DFT results

Ti₂RhAl₃ [P6₃/mmc, #194]
functional: DFT (r2SCAN)
volume: 15.5 Å^3/atom

Tl₂U₂TiSe₆ [C2/m, #12]
functional: r2SCAN+rVV10
volume: 29.4 Å^3/atom

BaCaInN [Cmcm]
functional: r2SCAN+rVV10
volume: 26.5 Å^3/atom

Ce₂W₃O₁₂ [C2/c, #15]
functional: r2SCAN+U
volume: 14.9 Å^3/atom
experiment: volume = 14.71 Å³/atom (diffraction)

RbBa₂PaS₅ [Immm, #71]
functional: r2SCAN+rVV10
volume: 32.4 Å^3/atom

SrPtGa₂ [Cmcm, #63]
functional: DFT (r2SCAN)
volume: 21.8 Å^3/atom

CaSnO₃ (calcium stannate) [R3̄c, #167]
functional: DFT (r2SCAN)
volume: 12.5 Å^3/atom
experiment: CaSnO3 (Pm-3m): volume = 10.97 Å³/atom (diffraction)

YPS₄ (yttrium thiophosphate) [P1̄, #2]
functional: r2SCAN+rVV10
volume: 23.6 Å^3/atom
experiment: YPS4 (I41/acd): volume = 22.47 Å³/atom (diffraction)